Simulation summary

crystal, symmetry, case, theory, volume [Å³ per atom], experimental value
Hg2LiSe4Tl, "I-42m, no. 121", -, DFT (LDA), 26.9, -
FLuS, "R-3m, no. 166", -, DFT (r2SCAN), 18.3, volume = 18.72 Å³/atom (diffraction)
Br2P, "P-1, no. 2", -, rev-vdW-DF2, 30.7, -
As3Be4Cs, "P4/mmm, no. 123", -1.5% [001] uniaxial strain, PBEsol+D3, 17.8, -